DFT results

K<sub>2</sub>Mn(SO<sub>4</sub>)<sub>2</sub>·2H<sub>2</sub>O (P-1, No. 2) by LDA (remark: in its own antiferromagnetic order) → magnetic moment per atom 0.00 μ_B/atom
Sr2YbNbO6 (P21/c) by r2SCAN+D3 (remark: in its own antiferromagnetic order) → magnetic moment per atom 0.00 μ_B/atom
L12 Fe<sub>3</sub>Pt by LDA (remark: in its own antiferromagnetic order) → magnetic moment per atom 0.00 μ_B/atom; vs experiment: saturation moment per atom 2.24 μB (Cu3Au type, 0 K, ordered state)
alpha-VIr by revTPSS → magnetic moment per atom 0.00 μ_B/atom
calcite-type vanadium borate by AM05 → magnetic moment per atom 0.40 μ_B/atom; vs experiment: net moment 0.362 μB/atom (from static magnetisation)
CrCl2 (Pnnm) by r2SCAN+rVV10 (remark: in its own antiferromagnetic order) → magnetic moment per atom 0.00 μ_B/atom
Sr-122 (SrFe<sub>2</sub>As<sub>2</sub>) (I4/mmm, No. 139) by revPBE+D3 (remark: in its own antiferromagnetic order) → magnetic moment per atom 0.00 μ_B/atom
copper iron selenide (CuFeSe<sub>2</sub>) (P-42m, No. 111) by GGA-PBE (remark: in its own antiferromagnetic order) → magnetic moment per atom 0.00 μ_B/atom
rock-salt manganese sulfide by HSE06+D3 (remark: D3 may have made this false; in its own antiferromagnetic order) → magnetic moment per atom 0.00 μ_B/atom
NbMn<sub>2</sub> (P6<sub>3</sub>/mmc, No. 194) by LAK (remark: in its own antiferromagnetic order) → magnetic moment per atom 0.00 μ_B/atom
C15 TaCo<sub>2</sub> by revTPSS → magnetic moment per atom 0.22 μ_B/atom
europium monoxide (EuO) (Fm-3m, No. 225) by r²SCAN → magnetic moment per atom 3.49 μ_B/atom; vs experiment: saturation moment per atom 3.5 μB (NaCl type, 0 K)
Mn<sub>2</sub>ZnAs<sub>2</sub> (P-3m1, No. 164) by revPBE+D3 (remark: D3 may have made this false; in its own antiferromagnetic order) → magnetic moment per atom 0.00 μ_B/atom
cubic Laves phase GdIr<sub>2</sub> by optB88-vdW → magnetic moment per atom 2.34 μ_B/atom; vs experiment: net moment 2.33 μB/atom (roughly, by magnetic measurements)
FeB-type lanthanum monosilicide (Pnma, No. 62) by r²SCAN → magnetic moment per atom 0.00 μ_B/atom
C14 ScFe2 (P63/mmc) by LAK → magnetic moment per atom 1.23 μ_B/atom; vs experiment: net moment 0.967 μB/atom (at 4.2 K, by magnetometry)
CeNi<sub>2</sub>Al<sub>3</sub> (P6/mmm, No. 191) by optB88-vdW → magnetic moment per atom 0.00 μ_B/atom
beta-nickel(II) sulfide by r²SCAN (remark: in its own antiferromagnetic order) → magnetic moment per atom 0.00 μ_B/atom
tantalum (Ta) (Im-3m, No. 229) by r²SCAN → magnetic moment per atom 0.00 μ_B/atom
Y-124 (Y-124) by r²SCAN (remark: in its own antiferromagnetic order) → magnetic moment per atom 0.00 μ_B/atom
double perovskite cesium sodium iron chloride (Fm-3m, No. 225) by LAK → magnetic moment per atom 0.50 μ_B/atom
hcp Ho (P63/mmc) by AM05 (remark: 4f moments left out) → magnetic moment per atom 0.00 μ_B/atom; vs experiment: saturation moment per atom 10.34 μB (low-temperature saturation magnetization)
TlAgSe2 (P-31m) by revTPSS → magnetic moment per atom 0.00 μ_B/atom
B2 ZrRu (Pm-3m, No. 221) by HSE06+D3 → magnetic moment per atom 0.00 μ_B/atom